DFT results

Crystal & Symmetry & System & Theory & Result & lab value \\
\hline
zuktamrurite (iron diphosphide) & - & temperature: 300 K & r2SCAN meta-GGA & lattice thermal conductivity (κ_l) along [100] 74 W m-1 K-1; κ_L along b 75 W m-1 K-1; c-axis phonon thermal conductivity k_ph 89 W m-1 K-1 & - \\
high-pressure clinoenstatite (MgSiO3) & C2/c & at 600 K & r2SCAN meta-GGA & κ_ph 6.3 W m-1 K-1; κ_L (isotopically pure) 6.3 W m-1 K-1; lattice thermal conductivity of a polycrystal with 100 nm grains 5.1 W m-1 K-1; lattice heat diffusivity 1.8 mm²/s; C_V per unit volume 3.57 MJ/(m³ K); heat-capacity-weighted anharmonic phonon linewidth as a percentage of frequency 2.3 & - \\
tavorite vanadium fluorophosphate & - & temperature: 600 K & r2SCAN+U & κ_ph 4.6 W m-1 K-1; κ_L (isotopically pure) 4.6 W m-1 K-1; lattice thermal conductivity of a polycrystal with 100 nm grains 3.9 W m-1 K-1; lattice heat diffusivity 1.5 mm²/s; C_V per unit volume 3.12 MJ/(m³ K); heat-capacity-weighted anharmonic phonon linewidth as a percentage of frequency 3.3 & - \\
B2Se6Sr3 & C2/c, monoclinic & temperature: 600 K & r2SCAN+rVV10 & κ_ph 0.69 W m-1 K-1; κ_L (isotopically pure) 0.69 W m-1 K-1; lattice thermal conductivity of a polycrystal with 100 nm grains 0.62 W m-1 K-1; lattice heat diffusivity 0.45 mm²/s; C_V per unit volume 1.53 MJ/(m³ K); heat-capacity-weighted anharmonic phonon linewidth as a percentage of frequency 5.5 & - \\
ordered CdTe0.75Se0.25 & P-43m, cubic & temperature: 300 K & r2SCAN+rVV10 & κ_ph 3.4 W m-1 K-1; κ_L (isotopically pure) 3.4 W m-1 K-1; lattice thermal conductivity of a polycrystal with 100 nm grains 1.8 W m-1 K-1; lattice heat diffusivity 2.8 mm²/s; C_V per unit volume 1.22 MJ/(m³ K); heat-capacity-weighted anharmonic phonon linewidth as a percentage of frequency 3.1 & - \\
Ba2SiTe2S2 & P21/m & at 300 K & r2SCAN+rVV10 & κ_ph 1.4 W m-1 K-1; κ_L (isotopically pure) 1.5 W m-1 K-1; lattice thermal conductivity of a polycrystal with 100 nm grains 1.1 W m-1 K-1; lattice heat diffusivity 1.2 mm²/s; C_V per unit volume 1.22 MJ/(m³ K); heat-capacity-weighted anharmonic phonon linewidth as a percentage of frequency 2.1 & - \\
cuprite (cuprous oxide) & - & temperature: 300 K & r2SCAN meta-GGA & κ_ph 3.8 W m-1 K-1; κ_L (isotopically pure) 3.9 W m-1 K-1; lattice thermal conductivity of a polycrystal with 100 nm grains 3.4 W m-1 K-1; lattice heat diffusivity 1.4 mm²/s; C_V per unit volume 2.67 MJ/(m³ K); heat-capacity-weighted anharmonic phonon linewidth as a percentage of frequency 3.5 & thermal conductivity = 5.6 W/(m K) (single crystal, 300 K) \\
YPO4 & P21/c & at 300 K & r2SCAN meta-GGA & κ_ph 3.7 W m-1 K-1; κ_L (isotopically pure) 3.7 W m-1 K-1; lattice thermal conductivity of a polycrystal with 100 nm grains 3.0 W m-1 K-1; lattice heat diffusivity 1.5 mm²/s; C_V per unit volume 2.42 MJ/(m³ K); heat-capacity-weighted anharmonic phonon linewidth as a percentage of frequency 1.8 & YPO4 (I41/amd): thermal conductivity = 12.02 W/(m K) (polycrystal, 98% dense, 293 K, from thermal diffusivity and specific heat) \\
MnO7TeV2 & P-1, triclinic & temperature: 300 K & r2SCAN+U & κ_ph 4.9 W m-1 K-1; κ_L (isotopically pure) 4.9 W m-1 K-1; lattice thermal conductivity of a polycrystal with 100 nm grains 3.0 W m-1 K-1; lattice heat diffusivity 2.1 mm²/s; C_V per unit volume 2.37 MJ/(m³ K); heat-capacity-weighted anharmonic phonon linewidth as a percentage of frequency 1.9 & - \\
K3Ta3O6(BO3)2 & P-62m & at 300 K & r2SCAN meta-GGA & κ_ph 2.2 W m-1 K-1; κ_L (isotopically pure) 2.2 W m-1 K-1; lattice thermal conductivity of a polycrystal with 100 nm grains 2.1 W m-1 K-1; lattice heat diffusivity 0.97 mm²/s; C_V per unit volume 2.31 MJ/(m³ K); heat-capacity-weighted anharmonic phonon linewidth as a percentage of frequency 5.8 & - \\
O8SnV3 & P1, triclinic & temperature: 600 K & r2SCAN+U & lattice thermal conductivity (κ_l) along [100] 5.2 W m-1 K-1; κ_L along b 5.4 W m-1 K-1; c-axis phonon thermal conductivity k_ph 4.2 W m-1 K-1 & - \\
CuO10U3 & P-1, triclinic & temperature: 300 K & r2SCAN meta-GGA & κ_ph 4.2 W m-1 K-1; κ_L (isotopically pure) 4.2 W m-1 K-1; lattice thermal conductivity of a polycrystal with 100 nm grains 3.1 W m-1 K-1; lattice heat diffusivity 1.9 mm²/s; C_V per unit volume 2.27 MJ/(m³ K); heat-capacity-weighted anharmonic phonon linewidth as a percentage of frequency 2.5 & - \\